Computed values

Calculations on YAlGeO₅ (Pbam, #55) with G0W0 from r2SCAN yield a theoretical difference between the direct and fundamental G0W0 band gaps without excitonic effects of 0.05 eV.
With r²SCAN, we obtain for the (112̄0) face of Nb₄Au (R3̄m, #166) a work function Φ of 4.30 eV.
With the study of doping limits (r2SCAN, against HSE06's band edges), we obtain for LiNdTi₂O₆ (Pmc2₁, #26) an n-type doping limit below the CBM of 0.36 eV and an EF − EV at the p-type doping limit of 2.31 eV.
With r²SCAN, we obtain for Hf3Ni4Ge4 (Immm) a G of 97 GPa and a Young modulus of 245 GPa.
Calculations on the (331) face of L21 Ru₂FeSn with r²SCAN yield a work function Φ of 4.36 eV.
With PBEsol, we obtain for an isolated Fe impurity in ZrSi₂ (Cmcm, #63) a solution energy of Fe of 1.01 eV, a Fe dissolution enthalpy under solute-saturated conditions of 2.33 eV and a change in crystal volume on incorporating a single iron impurity of -8.6 Å3.
With r²SCAN, we obtain for TaB (Cmcm) a density of 14.18 g/cm3, an E_coh per atom of 7.96 eV per atom and a D(EF) of 0.203 per eV per atom. In experiments on it, the density is 14 g/cm³ (ceramic, bulk density).
With r2SCAN+rVV10, we obtain for NiTe (R-3m) a volume of 21.0 Å^3/atom. When NiTe (P63/mmc) is measured, the volume is 18.15 Å³/atom (diffraction).
Calculations on the (10-10) surface of D019 ZrNi3 (P63/mmc) (no spin) with PBEsol yield a surface energy per unit area of 2.37 J m-2.
With r²SCAN, we obtain for the (001) face of GaF₃ (C2/m, #12) an E_vac − E_VBM of 10.97 eV.
With HSE06, we obtain for ilmenite-type MgSnO₃ (R3̄, #148) a theoretical band gap Eg of 4.51 eV. When MgSnO3 (phase not stated) is measured, the optical gap is 3.38 eV (film, direct allowed, spray-deposited from 1:1 Mg:Sn solution, annealed at 500 C, Tauc plot).
Calculations on Nd₃ZnO (Cmcm, #63) with r2SCAN+rVV10 (remark: 4f levels left out) yield a theoretical band gap Eg of 0.00 eV.